Compound; Symmetry; System; Theory; Remark; Result; observed
Au3La; P4/mmm, #123; -; GGA-PBE; doubtful: the k-mesh, or the interpolation on it, may be too coarse; "average nearest-neighbor distance 3.156 Å; lattice parameter along the a axis 4.463 Å; c 4.607 Å"; -
anti-litharge CuI; -; -; PBE+D3(BJ); -; "lattice parameter along the a axis 4.034 Å; c 6.252 Å; crystallographic density D_x 6.217 g/cm³; average nearest-neighbor distance 2.660 Å; minimum first-shell coordination distance d_min of I 2.660 Å; distance from I to its farthest first-shell neighbor 2.660 Å"; CuI (F-43m): density 5.653 g/cm³ (288 K)
wurtzite BN; -; -1.5% biaxial strain parallel to (0001); GGA-PBEsol; -; "lattice parameter along the a axis 2.504 Å; c 4.212 Å; crystallographic density D_x 3.604 g/cm³; average nearest-neighbor distance 1.540 Å; minimum first-shell coordination distance d_min of N 1.540 Å; distance from N to its farthest first-shell neighbor 1.574 Å"; unstrained BN (wurtzite, P63mc): a = 2.553, c = 4.228 Å (XRD), density 3.48 g/cm³ (300 K)
ordered Cd0.2Zn0.8Te; I-4m2, #119; at 6 GPa; PET-OMat-S (machine-learned potential); -; mean atomic volume 28 Å3/atom; -
α-MnS; Fm-3m, #225; -; MACE-MPA-0 (machine-learned potential); not the ground state; mean atomic volume 17 Å3/atom; volume 17.82 Å³/atom (diffraction)
TiC; Fm-3m, #225; fixed HfC cell; DFT-LDA; without LO-TO splitting; highest phonon wavenumber at q = 0 (without LO–TO splitting) 337 cm-1; -
Zr2AgCuSi4; P-4m2, #115; under uniaxial strain of +1% in the [110] direction, other dimensions fixed; GGA-PBEsol; -; "average nearest-neighbor distance 2.612 Å; minimum first-shell coordination distance d_min of Si 2.543 Å; distance from Si to its farthest first-shell neighbor 2.810 Å"; -
CdZn5S3Se3; Cm, #8; -1% biaxial strain parallel to (001); Stillinger-Weber (force field); -; mean atomic volume 22 Å3/atom; -
ordered Ge0.5Si0.5O2; P6_3, #173; at 3 GPa; PBE0@PBE; -; calculated direct band gap 7.119 eV; -
PbGe3Se4; Cm, #8; +1% biaxial strain parallel to (010); HSE; -; calculated direct band gap 0.596 eV; -
layered perovskite LiLaTiO4; -; biaxially strained by -2.25% in the (001) plane, cell otherwise fixed; PBE+D3(BJ); -; calculated E_g 2.5 eV; -
ordered ZrS0.5Se1.5; -; atomically thin sheet; GGA-PBEsol; doubtful: it includes the strain energy of another functional's geometry; E_form -1.4 eV/atom; -